C₇H₁₄INaO₆ (space group C222₁)
functional: r2SCAN+rVV10
elastic constant C11: 26.6 GPa
elastic constant C12: 13.0 GPa
elastic constant C13: 10.0 GPa
elastic constant C22: 24.7 GPa
elastic constant C23: 12.7 GPa
elastic constant C33: 11.6 GPa

Tl2SnF6 (space group P-3m1)
functional: r²SCAN
electron occupation of the 6s subshell per thallium atom: 1.9
normalized first moment of the occupied Tl 6s projected density of states about the VBM: -1.22 eV
electron occupation of the 6p subshell per thallium atom: 0.4
normalized first moment of the occupied Tl 6p projected density of states about the VBM: -2.76 eV
electron occupation of the 5s subshell per tin atom: 0.5
normalized first moment of the occupied Sn 5s projected density of states about the VBM: -6.17 eV

potassium ferricyanide (C₆FeK₃N₆), 1M polytype
functional: r²SCAN
μ_Fe: 0.88 μ_B

magnesium ruthenium silicide (MgRu₄Si₃) (space group P4/mmm)
functional: r²SCAN
unscreened Drude plasma energy: 6.35 eV
minimum unscreened ħω_p over polarizations: 6.09 eV
lowest plasmon energy: 1.66 eV
optical transparency window width ΔE above the plasmon: 0.00 eV
solar absorptivity of the opaque material: 45 %
visible light transmittance of a 10 nm film: 45 %

TiPdP (space group P-62m)
functional: r²SCAN
ε2 at 3 eV excluding the intraband (Drude) term: 15
ε2 at 5 eV excluding the intraband (Drude) term: 9.1

LiGeTe2 (space group P-1)
functional: r2SCAN with spin–orbit coupling
spin-orbit-induced spin splitting in the valence band: 0.00 meV
k-linear spin-splitting coefficient of the valence band: 0.00 eV Å
conduction-band spin splitting: 0.00 meV
coefficient α of the linear-in-k spin splitting in the conduction band: 0.00 eV Å

rubidium sodium vanadium chloride (Rb₃NaV₂Cl₉) (space group C2/m)
functional: r2SCAN+U+rVV10
largest sphere-integrated spin magnetisation: 2.10 μ_B

rubidium copper zirconium selenide (RbCuZrSe₃) (space group P2₁/m)
functional: HSE
calculated min. direct gap: 1.06 eV
calculated band-gap energy (incl. SOC): 0.97 eV
experimental value: RbCuZrSe3 (Cmcm): band gap = 0.95 eV (diffuse reflectance)

calcium magnesium boride (CaMgB₁₄) (space group Imma)
functional: r²SCAN
mean atoms-in-molecules (AIM) charge on Ca: 1.45 e
mean atoms-in-molecules (AIM) charge on Mg: 1.68 e
mean atoms-in-molecules (AIM) charge on B: -0.22 e

Rb2Pb2AsP (space group P3m1)
functional: r2SCAN+rVV10
electron DOS mass mde: 0.26 m₀
effective density of states in the conduction band at 300 K: 3.3e+18 per cm³
spacing of the two lowest CBs: 0.35 eV
hole effective mass mh*: 0.50 m₀
valence-band density-of-states effective mass: 1.6 m₀
effective density of states in the valence band at 300 K: 5e+19 per cm³

BiCrO3 (space group R3c)
functional: HSE
max abs(m) in Cr atomic spheres: 2.43 μ_B
experimental value: BiCrO3 (monoclinic distorted perovskite, C2/c): ordered moment = 2.55 μB (powder, for Cr, neutron diffraction)

K₂O₇P₂Sn (space group P2₁/c)
functional: r²SCAN
mean Bader basin volume V_Bader of K: 20.2 Å^3
mean Bader basin volume V_Bader of Sn: 27.3 Å^3
mean Bader basin volume V_Bader of P: 2.9 Å^3
mean Bader basin volume V_Bader of O: 16.8 Å^3

titanium aluminum boride (TiAlB₄) (space group Immm)
functional: r²SCAN
formation energy per atom: -0.5 eV per atom

indium chromium chloride (In₃Cr₂Cl₇) (space group C2/m)
functional: r2SCAN+U+rVV10
formation energy per atom: -1.1 eV per atom

Zn2MoO4(TeO3) (space group P21)
functional: r²SCAN
electron occupation of the 5p subshell per tellurium atom: 1.9
normalized first moment of the occupied Te 5p projected density of states about the VBM: -3.78 eV
electron occupation of the 2p subshell per oxygen atom: 5.0
normalized first moment of the occupied O 2p projected density of states about the VBM: -2.41 eV

CuAu4Al3 (space group I4/mmm)
functional: r²SCAN
mean atomic volume: 16 A^3/atom